compound & space group & case & functional & remark & result & experiment \\
\hline
trigonal potassium aluminium molybdate & P-3m1 & - & r2SCAN+rVV10 & - & CB to CB+1 separation ΔE at the CBM k-point 0.00 eV; smallest separation ΔE_min to the next band for near-edge hole states 0.09 eV; hole effective mass in the lightest direction 1.98 m_0; depth of the highest opposite-spin valence state below the valence band maximum 0.00 eV; energy separation to the next band at the valence band maximum 0.35 eV & - \\
cubic indium gallium phosphide (In3GaP4) & P-43m & - & DFT-HSE06 & - & calculated Eg (direct) 1.64 eV; bandgap calculated with spin–orbit coupling (SOC) 1.61 eV & In0.75Ga0.25P (P63mc): band gap = 1.6 eV (nanostructure, 10 K, photoluminescence assigned to band-to-band emission) \\
(11-23)-oriented rhombohedral calcium yttrium aluminate surface & R3m & - & DFT-r2SCAN & - & E_surf 0.95 J/m² & - \\
VCrGeC & P-3m1 & (10-12) surface, no spin & DFT-r2SCAN & - & E_surf 1.79 J/m² & - \\
triclinic zirconium niobium oxide (Zr15NbO32) & P1 & - & DFT-r2SCAN & - & heat of formation -3.67 eV per atom & - \\
ScSbS3 & P21/m & - & optB86b-vdW & - & net magnetic moment μ 0.00 μB per atom & - \\
K2MnCl2F4 & I4/mmm & - & r2SCAN+U+rVV10 & the magnetic order is undecided & maximum local magnetic moment 2.57 Bohr magnetons; volume magnetization μ0M 0.00 T; lowest energy among non-FM spin configurations, referenced to FM 0.0 meV per magnetic atom & - \\
(112)-oriented tetragonal Ni5GeP surface & P4/mmm & ISPIN = 1 & DFT-PBEsol & - & E_vac − EF 5.01 eV & - \\
SrNi2Ir3 & P6/mmm & - & DFT-r2SCAN & - & cell volume per atom 16.2 Å^3/atom & - \\
orthorhombic barium calcium germanide (BaCaGe) & Pnma & - & r2SCAN+rVV10 & - & calculated bandgap energy 0.43 eV & - \\
zinc-blende boron monophosphide & - & Pt atom occupying a B lattice site & the study of a defect (r2SCAN, against HSE06's band edges) & - & defect formation energy (DFE) with EF at the center of the band gap, under defect-favoring growth conditions 4.03 eV & - \\
orthorhombic calcium copper arsenide (CaCuAs2) & Pnma & (410) surface plane & the study of adsorption in HSE06 (starting from r2SCAN's structures) & - & hybrid-DFT (HSE06) adsorption energy for *H -0.09 eV & - \\
Li2TcF6 & P-31m & (10-10) surface & r2SCAN+rVV10 & - & χ (semilocal DFT) 3.78 eV; semilocal ionization energy 6.62 eV & - \\
rhombohedral ZnAlAsSe & R3m & - & DFT-r2SCAN & - & G 38 GPa; E-modulus 96 GPa & - \\
rock-salt calcium monotelluride & Fm-3m & - & HSE06+D3 & - & cell volume per atom 30.4 Å^3/atom & volume = 31.93 Å³/atom (diffraction) \\
monoclinic Zr2Se3S3 & Pm & - & r2SCAN+D4 & - & G 19 GPa; E-modulus 48 GPa & - \\
monoclinic Li3Sc(BO3)2 & P2_1/c & - & DFT-r2SCAN & - & cell volume per atom 9.6 Å^3/atom & volume = 9.69 Å³/atom (293 K, diffraction) \\
LiSmS2 & R-3m & - & G0W0 with the Bethe-Salpeter equation (from r2SCAN) & - & lowest zero-momentum exciton energy EX (G0W0/BSE) 3.99 eV & - \\
TaSe & R-3m & (0001) surface & r2SCAN+D4 & - & E_surf 0.15 J/m² & - \\
tetragonal yttrium zirconium nitride (YZr2N3) & I4/mmm & - & DFT-PBEsol & 100% if the elements aren't told apart & relative area of the most exposed facet family in the Wulff construction 67 % & - \\
double perovskite Ba2YBiO6 & Fm-3m & - & r2SCAN+rVV10 & - & me* 0.51 m_0 & - \\
La4Al3O10 & I4/mmm & - & r2SCAN+rVV10 & - & cell volume per atom 11.6 Å^3/atom & - \\
tetragonal intermetallic V3Mn2Ru & P4/mmm & ISPIN = 1 & DFT-r2SCAN & - & mass density 8.26 g/cm^3; cohesion energy 4.67 eV per atom; D(EF) 0.707 per eV per atom & - \\
perovskite NaSbO3 & Pnma & - & DFT-r2SCAN & - & electronic contribution to the dielectric constant from r2SCAN 3.89 & - \\